Calculations on NiAl2 (#12) with EAM (force field) yield an average volume per atom of 13 Å³ per atom.

Calculations on Pb2BeCd3Se6 (#156) with PET-MAD-S 1.6 (machine-learned potential) yield an average volume per atom of 30 Å³ per atom.

Calculations on Fe2Ni (#71) (+2% biaxial strain parallel to (010)) with MEAM (force field) (remark: doubtful: it relaxed to a cell whose proportions differ from the given one's by over 8%) yield an average volume per atom of 12 Å³ per atom.

Calculations on NbWAu8 (#83) with MACE-MPA-0 (machine-learned potential) yield an average volume per atom of 18 Å³ per atom.

With r2SCAN, we obtain for Ag2Cu3CoSn2 (#6) (4 GPa) an average volume per atom of 15 Å³ per atom.

Calculations on KCuH3 (I4/mmm) with MS1 yield an average volume per atom of 13 Å³ per atom.

Calculations on Cu6AuSn (#187) with r2SCAN yield an average volume per atom of 13 Å³ per atom.

With MS-B86bl, we obtain for CsCl-type RhIn (#221) an average volume per atom of 16 Å³ per atom. In experiments on it, the volume is 16.32 Å³/atom (diffraction).